Simulation summary

GGA-PBE gives Cs2RbPb3I9 [P-3m1] a hole mass (harmonic mean over directions) of 0.155 m_e.
PBE+D3(BJ) predicts that BaAlGe [P-6m2] has a density of states within about 0.2 eV of the Fermi level of 0.540 states/eV per atom and a mean Fermi velocity of 4.502 10⁵ m/s.
rigid-ion Morse (force field) gives BaSrTi2O6 [Amm2] (uniaxial strain ∥ [001]: -1.5%) (remark: doubtful) a volume of 12.4 Å³/atom.
SevenNet-0 (machine-learned potential) predicts that AgLiBeS2 [I-4m2] has a formation energy of -0.56 eV/atom.
GGA-PBEsol predicts that Na3Li2F5 [R-3m] (uniaxial strain ∥ [0001]: +1.5%) has an electron effective mass of 0.67 m_e.
GGA-PBEsol gives InGaNSb [Cm] a density of states within about 0.2 eV of the Fermi level of 0.372 states/eV per atom and a mean Fermi velocity of 5.994 10⁵ m/s.
HSE predicts that WZrSe4 [P3m1] (at the lattice parameters of WPtSe4) has a calculated band gap of 0.00 eV.
GGA-PBE predicts that CaSn2O5 [Cmcm] has a calculated smallest direct gap of 1.622 eV.
GW (G0W0 from PBE) predicts that rutile GeO2 [P42/mnm] (uniaxial strain ∥ [100]: -0.8%) has a calculated smallest direct gap of 3.087 eV. In the lab, unstrained GeO2 (rutile, P42/mnm) shows a band gap of 4.68 eV (10 K, optical absorption).
HSE gives an atomically thin sheet of SnSSe (remark: doubtful) an ionization potential of 6.53 eV.
PBE+D3(BJ) predicts that HfSnS2Se2 [P3m1] (-2.4% biaxial strain in the (0001) plane) has an energy relative to the unstrained cell of 13.54 meV/atom and a mean in-plane stress, positive in tension of -3.898 GPa.
PET-OMat-S (machine-learned potential) gives Co6Pd [P-3m1] an elastic constant C44 of 71.38 GPa.
DFT-LDA gives CsGaS2-mC16 (-2.4% (001) biaxial strain) (remark: doubtful: it includes the strain energy of another functional's geometry) an energy relative to the unstrained cell of -11.46 meV/atom.
rSCAN predicts that Ga2B2N3As [Pmm2] has a calculated band gap of 0.00 eV.
GGA-PBE predicts that NbCu2 [P6422] (4.5 GPa) has a lattice constant a of 4.579 Å, a lattice constant c of 6.960 Å, a density of 8.671 g/cm³ and a mean distance to the nearest neighbour of 2.577 Å.
MS2 gives CoFePt3Ni3 [P-4m2] a density of states within about 0.2 eV of the Fermi level of 0.502 states/eV per atom, a spin polarisation near the Fermi level of -40.42 % and a largest spin moment on one atom of 3.244 μB.
GGA-PBE predicts that GeSc2Se2Te2 [I-4m2] (+2.25% uniaxial strain along [100], other dimensions held) has a calculated band gap of 0.24 eV.
MACE-MPA-0 (machine-learned potential) gives ScCu2GaO4 [P-31m] a transverse speed of sound in a polycrystal of 3.029 km/s and an elastic Debye temperature of 438.3 K.
HSE predicts that a sheet of GeSnSSe3 has a calculated smallest direct gap of 1.023 eV.
GGA-PBEsol gives RbKAs2F12 [P-1] a density of 3.435 g/cm³, a mean distance to the nearest neighbour of 1.902 Å, a lattice constant a of 5.000 Å, a lattice constant b of 5.003 Å, a lattice constant c of 10.03 Å and a mean distance from the Rb site to its 12 nearest neighbours of 3.030 Å.
MACE-MPA-0 (machine-learned potential) gives Sr2ZrHfO6 [I4/m] (remark: without LO-TO splitting) a highest zone-center phonon of 775 cm-1.
RPBE gives Mn3FeSb4 [P2/m] a density of states within about 0.2 eV of the Fermi level of 0.727 states/eV per atom, a spin polarisation near the Fermi level of -24.22 % and a largest spin moment on one atom of 3.262 μB.
r²SCAN predicts that half-Heusler MgCuBi [F-43m] has a volume of 21.5 Å³/atom.
PET-OMat-S (machine-learned potential) gives WMoN2 [P-3m1] (-2% (0001) biaxial strain) a volume of 9.8 Å³/atom.
GW (G0W0 from PBEsol) gives HfZr3O8 [P-42m] (-2% biaxial strain in the (110) plane) a calculated smallest direct gap of 5.742 eV.
PBE+D3(BJ) predicts that TaMoS4 [P-6m2] (-2.4% (0001) biaxial strain) has a strain normal to the (0001) plane of 0.622 %.
r2SCAN+rVV10 predicts that WMo3Te8 [Imm2] (at 3 GPa) (remark: doubtful) has an electron effective mass of 0.44 m_e.
PET-OMat-S (machine-learned potential) gives TiVO4 [I-4m2] (remark: without LO-TO splitting) a highest zone-center phonon of 593 cm-1.
PET-OMAD-S (machine-learned potential) gives TiTaC2 [R-3m] a lowest optical phonon at the zone centre (negative if imaginary) of 184.2 cm⁻¹.
PBE0@PBE predicts that Cs2Pb2Br3I3 [Cmmm] ((010)-plane biaxial strain: +1.5%, cell clamped out of plane) has a calculated band gap of 2.65 eV. As measured, Cs2Pb2Br3I3 (alloy, Pnma) has a band gap of 2.17 eV (film, 295 K, optical absorption).
SevenNet-0 (machine-learned potential) gives Hf3ZrSe8 [Amm2] (remark: without LO-TO splitting) a highest zone-center phonon of 189 cm-1.
GFN1-xTB (tight binding) predicts that hexagonal WS2 (-1.5% (0001) biaxial strain) has an electron effective mass of 0.73 m_e.